TlHgCl3 [Pnma] | revPBE (remark: it relaxed far from the starting structure) | volume: 43.6 Å³/atom
CaFeSi2O6 [C2/c] | r²SCAN | volume: 11.2 Å³/atom; vs measured: volume = 11.25 Å³/atom (diffraction)
Rb3Ti3O(PO4)3(P2O7) [Pca21] | LAK | volume: 13.8 Å³/atom
Th3P4-type La3S4 | r2SCAN, at 300 K with vibrations | volume: 24.4 Å³/atom; vs measured: volume = 23.52 Å³/atom (diffraction)
orthorhombic holmium orthocobaltite | optB88-vdW | volume: 10.3 Å³/atom; vs measured: volume = 10.27 Å³/atom (diffraction)
Magnéli phase tetratitanium heptaoxide | rVV10 | volume: 10.8 Å³/atom; vs measured: volume = 10.59 Å³/atom (diffraction)
CsLiSO4 [Pnma] | r²SCAN | volume: 16.1 Å³/atom; vs measured: volume = 16.19 Å³/atom (diffraction)